DFT results

## monoclinic Cu₂HgIn₂Se₄S (Cm)
DFT (LDA) results
remark: doubtful: it includes the strain energy of another functional's geometry
energy of mixing from Cu2HgIn2S5 and Cu2HgIn2Se5 in the Cm structure: -0.633 meV/atom

## tetragonal Hf₂Au₃Li (P4mm)
DFT (r2SCAN) results
density of states within about 0.2 eV of the Fermi level: 0.503 states/eV per atom
Drude plasma energy (mean over directions): 3.095 eV
Drude plasma energy (in the basal plane): 3.469 eV
Drude plasma energy (along c): 2.160 eV
resistivity times mean free path, ρλ (mean over directions): 26.30 10⁻¹⁶ Ω m²
resistivity times mean free path, ρλ (in the basal plane): 21.92 10⁻¹⁶ Ω m²

## rhombohedral Pb₄ZnSe₂Te₃ (R3m)
HISS results
calculated smallest direct gap: 1.323 eV
hole mass (harmonic mean over directions): 0.917 m_e

## Sr2Ni3P4 (P-4m2)
DFT-PBEsol results
remark: without LO-TO splitting
top optical phonon: 329 cm-1

## CsHF (C2/m)
DFT (r2SCAN) results
volume: 23.6 Å³/atom

## MnF2Cl2 (P2/c), at 4.5 GPa
r2SCAN+rVV10 results
lowest optical phonon at the zone centre (negative if imaginary): 93.10 cm⁻¹

## tetragonal TiMo₂Al₂ (P4/mbm)
MACE-MPA-0 (machine-learned potential) results
bulk modulus: 214 GPa

## monoclinic Ag₂In₂SeS₃ (C2), +1% isotropic strain within the (001) plane
DFT-PBEsol results
lowest optical phonon at the zone centre (negative if imaginary): 30.36 cm⁻¹

## tetragonal Ta₄NiCo (I422), uniaxial strain ε = +1.5% along [001]
EAM (force field) results
volume: 15.7 Å³/atom

## Cu2Au2Ag (C2/c), +1.5% biaxial strain in the (001) plane, other dimensions held
DFT-PBEsol results
lowest optical phonon at the zone centre (negative if imaginary): 37.72 cm⁻¹

## rhombohedral Ba₂SrIn₃Sn₃H₃ (R3)
PET-OMat-S (machine-learned potential) results
bulk modulus: 34 GPa

## orthorhombic Mo₄Cu₃Pt (Cmm2)
r2SCAN+SOC results
volume: 14.0 Å³/atom

## HfSn3O8 (Pm), on the lattice of HfTi3O8
DFT-PBEsol results
static permittivity: 7.0

## trigonal HfV₂SSe₅ (P3m1)
HSE06+D3(BJ) results
remark: doubtful: it includes the strain energy of another functional's geometry
energy of formation: -1.08 eV/atom

## orthorhombic GaAlB₂As₄ (Amm2)
SevenNet-l3i5 (machine-learned potential) results
energy of formation: -0.07 eV/atom

## tetragonal BaHfN₂ (I4̄2d)
r2SCAN+D3(BJ) results
volume: 18.9 Å³/atom

## monoclinic CaCd₂C₃N₆ (C2/m)
PET-OMAD-S (machine-learned potential) results
energy of formation: -0.30 eV/atom

## monoclinic Zr₂TaNbO₈F₂ (P2)
DFT-PBEsol results
remark: without LO-TO splitting
top optical phonon: 893 cm-1

## tetragonal RuRh₃Ga₄ (P4/mmm)
hybrid DFT (HSE06) results
energy of formation: -0.85 eV/atom

## IrSiGe (Pmn21)
DFT (r2SCAN) results
volume: 16.3 Å³/atom

## monoclinic Ba₂ScTaO₆ (C2/m)
DFT-PBEsol results
energy of formation: -3.33 eV/atom

## triclinic Li₂ZnSnS₃Se (P1)
DFT-PBEsol results
volume: 21.7 Å³/atom

## orthorhombic NbWSnP (Imm2)
DFT-PBEsol results
phonon-limited resistivity at 300 K: 21.4 μΩ cm

## tetragonal CaAg₂GaS₄ (I4̄2m)
DFT (r2SCAN) results
volume: 20.9 Å³/atom

## rhombohedral Si₃Ge₇ (R3m), +2% biaxial strain in (0001), no Poisson relaxation
DFT (r2SCAN) results
remark: without LO-TO splitting
top optical phonon: 450 cm-1

## monoclinic Cu₂B₂SSe₃ (C2)
r2SCAN+D3(BJ) results
mean electronic relative permittivity: 8.607
long-wavelength refractive index (mean over directions): 2.934

## hexagonal TiVAlN (P6̄m2)
DFT-PBEsol results
density of states within about 0.2 eV of the Fermi level: 0.637 states/eV per atom
shear modulus (Hill average): 128.5 GPa
Young's modulus (Hill average): 310.5 GPa
elastic constant C11: 333.3 GPa
elastic constant C12: 85.22 GPa
elastic constant C13: 105.3 GPa

## tetragonal HfV₂Ga₄ (I4/mmm)
DFT (r2SCAN) results
volume: 15.1 Å³/atom

## PtNi (R-3m)
PBEsol+SOC results
net moment: 0.48 μB/atom
expt.: Ni0.5Pt0.5 (alloy, Fm-3m): saturation moment per atom 0.22 μB (average moment per atom)

## cubic PdMn₇ (Fm3̄m)
MS-PBEl results
density of states within about 0.2 eV of the Fermi level: 0.913 states/eV per atom
spin polarisation near the Fermi level: -60.62 %
largest spin moment on one atom: 3.779 μB

## tetragonal Al₂SSe₂ (I4₁md)
r2SCAN+D3(BJ) results
remark: without LO-TO splitting
top optical phonon: 510 cm-1

## Li2GeI4 (C2/m), on the lattice of Li2SnI4
DFT (r2SCAN) results
mean distance to the nearest neighbour: 2.838 Å
mean distance from the Ge site to its 6 nearest neighbours: 3.081 Å